W9TlAs2 (space group P4/mmm)
functional: DFT-r2SCAN
crystallographic density D_x: 15.98 g/cm^3
energy relative to competing phases: 71 meV atom⁻¹
E_coh per atom: 6.59 eV/atom
N(E_F): 0.52 per eV per atom

NdNi2Si2 (space group I4/mmm), (103) surface
functional: RPBE
remark: on (103), nearest to Si
DFT-RPBE N₂ dissociation barrier starting from the gas-phase molecule: 1.41 eV
dissociation barrier of adsorbed N₂ (RPBE): 1.71 eV
RPBE transition-state energy for N₂ dissociation: 1.41 eV
final-state energy E_FS for N₂ dissociation (adjacent fragments, RPBE): -0.24 eV

chalcopyrite silver aluminum sulfide, Be atom occupying an Al lattice site (BeAl)
functional: the study of a defect (r2SCAN+rVV10, against HSE06's band edges, with one trapped carrier's self-interaction removed)
defect formation energy at mid-gap under the most favorable growth conditions: 0.08 eV

CoZr₂N₂Se₂ (space group #166)
functional: DFT-r2SCAN
formation energy from the elements: -1.39 eV/atom

CsY₂Te₃ (0001) (space group #194)
functional: r2SCAN+rVV10
work function φ: 1.74 eV

TaAsO₄ (space group #33)
functional: DFT-r2SCAN
bulk modulus K: 75 GPa

KNaZnSiSe₄ (space group #125)
functional: r2SCAN+rVV10
G: 19 GPa
elastic modulus: 48 GPa

La4HfIr3O14 (space group R-3m)
functional: DFT-r2SCAN
total magnetic moment per atom: 0.00 μB/atom

La₅Al₃Ti₃O₁₈ (110) (space group #2)
functional: DFT-r2SCAN
E_surf: 1.20 J m⁻²

cesium tetrathiomolybdate (space group #62)
functional: r2SCAN+rVV10
mean atomic volume: 32.7 Å^3/atom
measured: volume = 33.24 Å³/atom (diffraction)

LaAg₅ (10-10) (space group #191)
functional: the study of adsorption in HSE06 (starting from r2SCAN's structures)
DFT-HSE06 adsorption energy of atomic hydrogen: -0.73 eV
energy of adsorption of CO from the Heyd–Scuseria–Ernzerhof (HSE06) functional: -1.54 eV
ΔE_ads(H) − ΔE_ads(CO) (HSE06): 0.81 eV

calcium carbide-II (space group #15)
functional: DFT-r2SCAN
formation energy from the elements: -0.14 eV/atom
measured: CaC2 (I4/mmm): formation enthalpy = -59.1 kJ/mol, or -0.204 eV/atom (298 K)

AlGeTe (space group #166)
functional: DFT-HSE06
calculated smallest valence-to-conduction band separation at the same k-point: 1.11 eV
calculated fundamental gap including spin–orbit effects: 1.03 eV

PbZn₂O₄ (space group #91)
functional: r2SCAN+rVV10
total magnetic moment per atom: 0.00 μB/atom

Pd₂AuHg (space group #123)
functional: DFT-r2SCAN
mean atomic volume: 16.8 Å^3/atom

thortveitite-type indium germanate (space group #12)
functional: DFT-r2SCAN
formation energy from the elements: -1.84 eV/atom

AgHg₂InSe₄ (space group #8)
functional: DFT-HSE06
calculated smallest valence-to-conduction band separation at the same k-point: 0.23 eV
calculated fundamental gap including spin–orbit effects: 0.20 eV

LaSn (space group #141)
functional: DFT-r2SCAN
bulk modulus K: 58 GPa

Y3S4 (space group I4/mmm)
functional: DFT-r2SCAN
bulk modulus K: 79 GPa

Ga₂HfSe₂S₂ (space group #164)
functional: DFT-r2SCAN
bulk modulus K: 24 GPa

Au₄Al₃ (112) (space group #139)
functional: DFT-r2SCAN
E_surf: 0.66 J m⁻²

AlSi₂S (space group #164)
functional: DFT-r2SCAN
calculated band gap: 0.87 eV

K₂PbSnBr₂Cl₄ (space group #14)
functional: r2SCAN+rVV10
mean atomic volume: 31.4 Å^3/atom

AcPdTl (space group #62)
functional: DFT-r2SCAN
mean atomic volume: 26.4 Å^3/atom